Calculated properties

Crystal; Space group; System; expt.; Functional; Remark; Result
Mg₅Au; P4/mmm, #123; fixed Mg₅Ni cell; -; DFT-PBEsol; -; "resistivity from phonons at 300 K (in the basal plane) 4.793 μΩ cm; resistivity from phonons at 300 K (along c) 5.676 μΩ cm; electron-phonon coupling constant λ 0.269; electrons' mean free path at 300 K 19.55 nm"
BaSc₃Al₈; P3m1, #156; -; -; DFT (r2SCAN); -; "resistivity from phonons at 300 K (in the basal plane) 49.15 μΩ cm; resistivity from phonons at 300 K (along c) 39.34 μΩ cm; electron-phonon coupling constant λ 0.511; electrons' mean free path at 300 K 4.482 nm"
Zr₆CN₅; P-31m, #162; fixed Nb₆CN₅ cell; -; DFT (r2SCAN); -; "resistivity from phonons at 300 K (in the basal plane) 18.88 μΩ cm; resistivity from phonons at 300 K (along c) 11.41 μΩ cm; electron-phonon coupling constant λ 0.371; electrons' mean free path at 300 K 10.08 nm"
CaPdSi; P4/nmm, #129; -; -; DFT (r2SCAN); -; "resistivity from phonons at 300 K (in the basal plane) 25.75 μΩ cm; resistivity from phonons at 300 K (along c) 63.58 μΩ cm; electron-phonon coupling constant λ 0.548; electrons' mean free path at 300 K 4.665 nm"
Nb₂W₃C₂N₃; P-6m2, #187; -; -; DFT (r2SCAN); -; "resistivity from phonons at 300 K (in the basal plane) 43.55 μΩ cm; electron-phonon coupling constant λ 0.356; electrons' mean free path at 300 K 5.404 nm"
Ca₂Pd₃Au; R-3m, #166; -; -; DFT (r2SCAN); -; "resistivity from phonons at 300 K (in the basal plane) 14.71 μΩ cm; resistivity from phonons at 300 K (along c) 9.321 μΩ cm; electron-phonon coupling constant λ 0.177; electrons' mean free path at 300 K 14.34 nm"
Sc2PdCu; P4/mmm; -; -; DFT-PBEsol; doubtful; "resistivity from phonons at 300 K (in the basal plane) 17.34 μΩ cm; electron-phonon coupling constant λ 0.466"
SrScRu₂Ge₂; P4mm, #99; -; -; DFT (r2SCAN); -; "resistivity from phonons at 300 K (in the basal plane) 79.47 μΩ cm; resistivity from phonons at 300 K (along c) 87.66 μΩ cm; electron-phonon coupling constant λ 0.413; electrons' mean free path at 300 K 3.401 nm"
AuAg; I4₁/amd, #141; -; -; DFT-PBEsol; -; "resistivity from phonons at 300 K (in the basal plane) 2.712 μΩ cm; resistivity from phonons at 300 K (along c) 2.176 μΩ cm; electron-phonon coupling constant λ 0.149; electrons' mean free path at 300 K 38.06 nm"
MgLaNiSi2; I-4m2; -; -; DFT (r2SCAN); -; "resistivity from phonons at 300 K (in the basal plane) 16.89 μΩ cm; resistivity from phonons at 300 K (along c) 24.02 μΩ cm; electron-phonon coupling constant λ 0.223; electrons' mean free path at 300 K 11.81 nm"
TaTi₂Ru; P4/mmm, #123; fixed ZrTi₂Ru cell; -; DFT-PBEsol; -; "resistivity from phonons at 300 K (in the basal plane) 26.60 μΩ cm; resistivity from phonons at 300 K (along c) 55.42 μΩ cm; electron-phonon coupling constant λ 0.621; electrons' mean free path at 300 K 3.686 nm"
LaCuP; I41md; on the lattice of LaRhP; -; DFT-PBEsol; -; "resistivity from phonons at 300 K (in the basal plane) 67.75 μΩ cm; resistivity from phonons at 300 K (along c) 88.48 μΩ cm; electron-phonon coupling constant λ 0.515; electrons' mean free path at 300 K 3.160 nm"
Hf₂V₃Pt; R-3m, #166; -; -; DFT (r2SCAN); -; "resistivity from phonons at 300 K (in the basal plane) 39.76 μΩ cm; resistivity from phonons at 300 K (along c) 74.35 μΩ cm; electron-phonon coupling constant λ 0.472; electrons' mean free path at 300 K 3.466 nm"
WPt₃Cu₂; P4/mmm, #123; -; -; DFT (r2SCAN); doubtful; "resistivity from phonons at 300 K (in the basal plane) 11.39 μΩ cm; resistivity from phonons at 300 K (along c) 17.12 μΩ cm; electron-phonon coupling constant λ 0.316; electrons' mean free path at 300 K 9.056 nm"
MgCo₂B₂; I4/mmm, #139; -; -; DFT (r2SCAN); -; "resistivity from phonons at 300 K (in the basal plane) 8.847 μΩ cm; resistivity from phonons at 300 K (along c) 22.54 μΩ cm; electron-phonon coupling constant λ 0.153; electrons' mean free path at 300 K 21.51 nm"
WNb3C4; P-6m2; -; -; DFT-PBEsol; -; "resistivity from phonons at 300 K (in the basal plane) 38.70 μΩ cm; resistivity from phonons at 300 K (along c) 41.05 μΩ cm; electron-phonon coupling constant λ 0.976; electrons' mean free path at 300 K 2.326 nm"
Zr2N; P-31m; -; -; DFT-PBEsol; -; "resistivity from phonons at 300 K (in the basal plane) 124.5 μΩ cm; resistivity from phonons at 300 K (along c) 82.48 μΩ cm; electron-phonon coupling constant λ 0.640; electrons' mean free path at 300 K 2.105 nm"
MoAgNi₂; I-4m2, #119; -; -; DFT (r2SCAN); -; "resistivity from phonons at 300 K (in the basal plane) 22.74 μΩ cm; resistivity from phonons at 300 K (along c) 90.18 μΩ cm; electron-phonon coupling constant λ 0.355; electrons' mean free path at 300 K 4.127 nm"
Ti4HfRu; P4/mmm; -; -; DFT (r2SCAN); -; "resistivity from phonons at 300 K (in the basal plane) 34.90 μΩ cm; resistivity from phonons at 300 K (along c) 85.02 μΩ cm; electron-phonon coupling constant λ 0.716; electrons' mean free path at 300 K 2.713 nm"
V₂In; I4/mmm, #139; uniaxial strain ∥ [001]: +1.5%; -; DFT (r2SCAN); -; "resistivity from phonons at 300 K (in the basal plane) 12.03 μΩ cm; resistivity from phonons at 300 K (along c) 82.48 μΩ cm; electron-phonon coupling constant λ 0.277; electrons' mean free path at 300 K 7.393 nm"
ScAu5; P4/mmm; -; -; DFT (r2SCAN); -; "resistivity from phonons at 300 K (in the basal plane) 13.76 μΩ cm; resistivity from phonons at 300 K (along c) 20.11 μΩ cm; electron-phonon coupling constant λ 0.425; electrons' mean free path at 300 K 9.434 nm"
Zr₅VC₆; P-3m1, #164; fixed Ta₅VC₆ cell; -; DFT-PBEsol; -; "resistivity from phonons at 300 K (in the basal plane) 39.47 μΩ cm; resistivity from phonons at 300 K (along c) 31.30 μΩ cm; electron-phonon coupling constant λ 0.360; electrons' mean free path at 300 K 8.407 nm"
LiIr; P-6m2, #187; -; -; DFT-PBEsol; -; "resistivity from phonons at 300 K (in the basal plane) 6.081 μΩ cm; electron-phonon coupling constant λ 0.341"
LaHfAs2; R-3m; -; -; DFT (r2SCAN); -; "resistivity from phonons at 300 K (in the basal plane) 21.76 μΩ cm; resistivity from phonons at 300 K (along c) 23.14 μΩ cm; electron-phonon coupling constant λ 0.321; electrons' mean free path at 300 K 7.918 nm"
Mg₂Hf₄CN; P-3m1, #164; fixed Mg₂Ti₄CN cell; -; DFT-PBEsol; -; "resistivity from phonons at 300 K (in the basal plane) 24.11 μΩ cm; resistivity from phonons at 300 K (along c) 45.46 μΩ cm; electron-phonon coupling constant λ 0.340; electrons' mean free path at 300 K 4.954 nm"
Pd₃Ag; I4/mmm, #139; -; -; DFT (r2SCAN); -; "resistivity from phonons at 300 K (in the basal plane) 12.23 μΩ cm; resistivity from phonons at 300 K (along c) 23.87 μΩ cm; electron-phonon coupling constant λ 0.438; electrons' mean free path at 300 K 12.70 nm"
Mg₃Pd₄In₂; P-3m1, #164; -; -; DFT (r2SCAN); -; "resistivity from phonons at 300 K (in the basal plane) 8.004 μΩ cm; resistivity from phonons at 300 K (along c) 14.61 μΩ cm; electron-phonon coupling constant λ 0.372; electrons' mean free path at 300 K 12.44 nm"
Y₄Ga₂Al; R-3m, #166; -; -; DFT-PBEsol; doubtful; "resistivity from phonons at 300 K (in the basal plane) 193.3 μΩ cm; resistivity from phonons at 300 K (along c) 155.4 μΩ cm; electron-phonon coupling constant λ 0.837; electrons' mean free path at 300 K 1.738 nm"
hcp aluminum; P6₃/mmc, #194; -; "Al (Fm-3m): electron–phonon coupling constant = 0.38 (by McMillan's formula, inverted McMillan formula from Tc and the Debye temperature); Al (phase not stated): resistivity = 2.66 μΩ cm (293 K, 99.97% pure), resistivity = 2.65 μΩ cm (99.99 percent purity)"; DFT-PBEsol; -; "resistivity from phonons at 300 K (in the basal plane) 2.935 μΩ cm; resistivity from phonons at 300 K (along c) 2.458 μΩ cm; electron-phonon coupling constant λ 0.486; electrons' mean free path at 300 K 18.01 nm"
ZnCo₃Al₂; P4/mmm, #123; -; -; DFT (r2SCAN); -; "resistivity from phonons at 300 K (in the basal plane) 4.077 μΩ cm; resistivity from phonons at 300 K (along c) 5.600 μΩ cm; electron-phonon coupling constant λ 0.066; electrons' mean free path at 300 K 35.05 nm"
BaMg2AgZn; I4mm; -; -; DFT (r2SCAN); -; "resistivity from phonons at 300 K (in the basal plane) 21.30 μΩ cm; resistivity from phonons at 300 K (along c) 26.94 μΩ cm; electron-phonon coupling constant λ 0.492; electrons' mean free path at 300 K 6.721 nm"
Ta₂CO; P3m1, #156; -; -; DFT (r2SCAN); -; "resistivity from phonons at 300 K (in the basal plane) 45.76 μΩ cm; resistivity from phonons at 300 K (along c) 119.7 μΩ cm; electron-phonon coupling constant λ 0.291; electrons' mean free path at 300 K 8.632 nm"